Simulation summary

Formula & Symmetry & Method & Result & experiment \\
\hline
hexagonal PdNbS2 & P63/mmc & DFT-r2SCAN & ΔH_f -0.92 eV atom⁻¹ & - \\
hexagonal ZrRuGa & P-62m & DFT-PBE & shear modulus of elasticity 51 GPa; Young's modulus (Y) 139 GPa & - \\
orthorhombic HgTe & Cmce & r2SCAN+rVV10 & O2 mass uptake (step 1) 9.7 % & - \\
orthorhombic UVN2 & Pnma & DFT-r2SCAN & cell volume per atom 11.5 Å³/atom & volume 11.57 Å³/atom (diffraction) \\